{"compound": "SeTi3", "space_group": "I-4, No. 82", "method": "r²SCAN", "bulk modulus B [GPa]": 136}
{"compound": "chalcopyrite AlCuSe2", "method": "HSE06", "theoretical direct band gap [eV]": 2.28, "expt.": "band gap = 2.65 eV"}
{"compound": "N4YZr4 (110)", "space_group": "I4/m, No. 87", "method": "r²SCAN", "surface energy per unit area [J/m^2]": 1.9}
{"compound": "B20 RuSi", "method": "HSE06", "net magnetization [μB/atom]": 0.0}
{"compound": "MnCu4Sn", "space_group": "F-43m", "system": "(110) surface", "method": "r²SCAN", "work function Φ [eV]": 4.3}
{"compound": "Co3Al2Sn2", "space_group": "Immm", "method": "r²SCAN", "maximum on-site magnetic moment [Bohr magnetons]": 0.86, "magnetic polarization J [T]": 0.17, "absolute spin polarisation at the Fermi level [%]": 2, "magnetic energy difference ΔE = E_other − EFM (lowest-energy other order) [meV per magnetic atom]": 12}
{"compound": "Cl5FeS2", "space_group": "P1, No. 1", "method": "r²SCAN", "net magnetization [μB/atom]": 0.0}
{"compound": "Rh8W", "space_group": "I4/mmm, No. 139", "method": "r²SCAN", "bulk modulus B [GPa]": 288}
{"compound": "LiSbTeO6", "space_group": "P-31c", "method": "HSE06", "theoretical band gap [eV]": 4.3}
{"compound": "CsMgAs", "space_group": "P4/nmm", "method": "r²SCAN+rVV10", "ΔEf [eV per atom]": -0.9}
{"compound": "Cu4RbS3 (102)", "space_group": "P4/mmm, No. 123", "method": "r²SCAN", "work function Φ [eV]": 4.4}
{"compound": "Sr2Cu6P5", "space_group": "I4/mmm", "method": "PBEsol", "volume per atom [Å³ per atom]": 15, "expt.": "volume = 16.06 Å³/atom (293 K, diffraction)"}
{"compound": "GaSb3Ti5", "space_group": "P6_3/mcm, No. 193", "method": "r²SCAN", "volume per atom [Å³ per atom]": 18}
{"compound": "Mn3NiP2", "space_group": "Pmc21", "method": "r²SCAN", "G [GPa]": 68, "modulus of elasticity in tension [GPa]": 167}
{"compound": "Be2Te3Zn", "space_group": "Cc, No. 9", "method": "r²SCAN+rVV10", "G [GPa]": 36, "modulus of elasticity in tension [GPa]": 89}
{"compound": "Fe13Pt3", "space_group": "Pm-3m, No. 221", "method": "r²SCAN", "maximum on-site magnetic moment [Bohr magnetons]": 3.08, "magnetic polarization J [T]": 2.24, "absolute spin polarisation at the Fermi level [%]": 42, "magnetic energy difference ΔE = E_other − EFM (lowest-energy other order) [meV per magnetic atom]": 119.5}